Simulation summary

Crystal  Symmetry  Case  expt.  Functional  Remark  Result
Fe$_3$PdB$_2$  Fmm2  -  -  r2SCAN meta-GGA  -  net spin moment 1.25 μ_B/atom
γ′-Ni$_3$Al  -  -  ordered moment 0.075 μB (cubic Cu3Au type (L1_2), for Ni, magnetisation)  optB86b-vdW  -  N(E) within ~0.2 eV of E$_F$ 0.903 states/eV per atom; average v$_F$ 2.394 10⁵ m/s; near-E$_F$ spin polarization -40.78 %; largest on-site spin moment 0.253 μB
Mg$_2$WCu$_3$  P4/mmm  -  -  r2SCAN meta-GGA  -  ΔE$_f$ 0.14 eV per atom
Ba$_2$TaVN$_6$  Amm2  -  -  r2SCAN meta-GGA  -  mean atomic volume 16.7 Å³ per atom
MgSiO$_3$  C2/m  -  MgSiO3 (Pbca): volume 10.42 Å³/atom (diffraction)  DFT (PBEsol)  -  mean atomic volume 10.0 Å³ per atom
Mg$_2$Hg$_2$ZnS$_5$  R3m  lattice fixed to that of Cd$_2$Hg$_2$ZnS$_5$  -  r2SCAN meta-GGA  -  mean nearest-neighbour distance 2.487 angstrom; mean bond length between the Mg site and its 4 nearest neighbours 2.492 angstrom
K$_2$PbGeBr$_6$  R3  3 GPa  -  DD-RSH-CAM  -  calculated minimum direct band gap 2.993 eV
C$_4$Nb$_7$Mo  P3m1  -  -  DFT (PBEsol)  -  ΔE$_f$ -0.51 eV per atom
FeCoNi$_2$  P4/mmm  -  -  HSE06 hybrid DFT  -  min. optical phonon freq. at Γ (imag. as negative) 198.2 1/cm
HP3-SiS$_2$  -  -  -  GW (G0W0 from r2SCAN)  -  calculated minimum direct band gap 4.841 eV
ScSCl  P-6m2  -  -  r2SCAN+D3(BJ)  -  mean atomic volume 26.4 Å³ per atom
FeIr$_3$Rh  Cm  -  -  PBEsol+DMFT  not the ground state  maximum PM-phase persistent d-shell moment 1.912 μB; maximum instantaneous local moment of a d shell 2.466 μB; effective mass enhancement 2.529
Ti$_2$CuAl  P4/mmm  -  -  EAM (force field)  doubtful: it relaxed to a cell whose proportions differ from the given one's by over 8%; without LO-TO splitting  maximum zone-center phonon frequency (no LO-TO splitting) 312 1/cm
HfTa$_3$C$_2$As$_2$  P3m1  -  -  r2SCAN meta-GGA  -  phonon contribution to the basal-plane electrical resistivity at 300 K 21.75 μΩ cm; ρ$_c$ (phonon-limited, 300 K) 19.70 μΩ cm; electron-phonon coupling constant λ 0.346; electron mean free path at 300 K 9.337 nm
ScCu5  F-43m  -  -  PET-OMat-S (machine-learned potential)  without LO-TO splitting  maximum zone-center phonon frequency (no LO-TO splitting) 342 1/cm
MgRhPdZn  F-43m  -  -  r2SCAN-L  -  ΔE$_f$ -0.57 eV per atom
SrYAl$_4$  I-4m2  -  -  SevenNet-0 (machine-learned potential)  -  ΔE$_f$ -0.31 eV per atom
BeCd4Se5  R3m  -  -  PET-MAD-S 1.6 (machine-learned potential)  without LO-TO splitting  maximum zone-center phonon frequency (no LO-TO splitting) 534 1/cm
ZnInGaTe$_4$  I-4  -  -  B3LYP  doubtful: it includes the strain energy of another functional's geometry  mixing enthalpy with respect to I-4 ZnIn$_2$Te$_4$ and I-4 ZnGa$_2$Te$_4$ 3.820 meV per atom
PbSiAs$_2$  I-42d  -  -  HSE06 hybrid DFT  -  min. optical phonon freq. at Γ (imag. as negative) 32.12 1/cm
Sr$_2$OI$_2$  Ibam  -  volume 31.09 Å³/atom (173 K, diffraction)  PET-OMat-S+D3(BJ) (machine-learned potential)  -  mean atomic volume 31.2 Å³ per atom
Hg$_4$S$_3$Se  Cm  -  -  r2SCAN+rVV10  -  mean atomic volume 26.4 Å³ per atom
CuPb$_2$As$_3$  Cc  ε$_{biax}$ = +3% in the (010) plane, all other strains zero  -  DFT (PBEsol)  without LO-TO splitting  maximum zone-center phonon frequency (no LO-TO splitting) 216 1/cm
MgTa2O6  P42/mnm  +3% biaxial strain in the (001) plane  unstrained MgTa2O6 (P42/mnm): a = 4.719, c = 9.2 Å (diffraction)  r2SCAN meta-GGA  -  lattice parameter a 4.866 angstrom; length of lattice vector c 9.047 angstrom; theoretical density 7.476 g/cm3; mean nearest-neighbour distance 1.994 angstrom; distance from oxygen to the closest atom in its first coordination shell 1.971 angstrom; longest O–neighbour distance in the first coordination sphere 2.166 angstrom
fluorite-type PtAl$_2$  Fm-3m  shear strain of +3.38% between the [001] and [110] directions  -  r2SCAN meta-GGA  -  mean nearest-neighbour distance 2.543 angstrom; distance from aluminum to the closest atom in its first coordination shell 2.543 angstrom; longest Al–neighbour distance in the first coordination sphere 2.573 angstrom
CaSn3O4  P-62c  -  -  DD-r2SCANH+SOC  -  calculated minimum direct band gap 2.592 eV
TiHfNi  Fmmm  -  -  DFT (PBEsol)  without LO-TO splitting  maximum zone-center phonon frequency (no LO-TO splitting) 263 1/cm
Sr$_3$Li$_2$Mg$_2$P$_4$  P-3m1  -  -  DFT (PBEsol)  -  θ$_D$ from elastic constants 426.7 K
NaGaSnO$_4$  I-4  -  -  r2SCAN meta-GGA  -  theoretical density 4.096 g/cm3; mean nearest-neighbour distance 1.931 angstrom; lattice parameter a 5.316 angstrom; length of lattice vector c 7.901 angstrom; mean bond length between the Sn site and its 4 nearest neighbours 1.960 angstrom
ZnInGe  P4/nmm  -  -  HSE06 hybrid DFT  -  ΔE$_f$ 0.18 eV per atom
In$_2$HfBr$_6$  C2/m  -  -  GAM  doubtful  electron effective mass 1.69 mₑ
InAl$_3$P$_2$Sb$_2$  Cm  -  -  r2SCAN meta-GGA  -  mean atomic volume 25.9 Å³ per atom